DFT results

* MnWO4 [Cmmm], spins ferromagnetic: WC electronic density of states near the Fermi level (within about 0.4 eV) 0.401 states/eV per atom, spin polarisation in the vicinity of the Fermi level 16.43 %, maximum site-projected spin moment 3.535 μ_B; vs measured: MnWO4 (P2/c): ordered moment = 4.42 μB (for Mn)
* GaAl3N4 [Pm], -3% uniaxial strain along [100]: GGA-PBE largest Al–ligand distance in the first coordination shell 1.909 Å, mean transverse strain ε_trans 0.636 %
* Mg2CdZnO4 [#123]: r²SCAN lowest ω_opt(Γ) (< 0 if imaginary) 115.0 cm-1
* LaYRu6Sn4 [#191]: MACE-MPA-0 (machine-learned potential) average volume per atom 19.8 Å³ per atom
* rock-salt TiN [#225]: revPBE average volume per atom 9.8 Å³ per atom; vs measured: volume = 9.49 Å³/atom (diffraction)
* Rb2ScAgBr6 [#225]: optB88-vdW average electron effective mass 0.50 m₀
* SnGeSeTe [#25], +1.5% (001) biaxial strain, out-of-plane dimension fixed: GGA-PBE energy relative to the unstrained structure 4.000 meV atom⁻¹, ⟨σ_∥⟩ (tension positive) 1.427 GPa
* Mg15Eu4Cu4Al [Cmmm]: PBE+U lattice parameter a 13.23 Å, length of lattice vector b 19.74 Å, c-axis length 4.373 Å
* BaLiAgGeSe4 [#82]: r²SCAN calculated band gap 1.17 eV
* Al4P3As [#38], biaxially strained by -1.2% in the (001) plane: r²SCAN calculated smallest direct gap 1.770 eV
* In3GaAl2N6 [#156]: DFT-LDA (remark: doubtful: the gap is so narrow that the bands may be inverted) hole conductivity effective mass (directional harmonic mean) 0.305 m₀
* Ti4NbN5 [#12], biaxially strained by +1% in the (010) plane: SevenNet-l3i5 (machine-learned potential) energy relative to the unstrained structure 2.977 meV atom⁻¹, ⟨σ_∥⟩ (tension positive) 4.850 GPa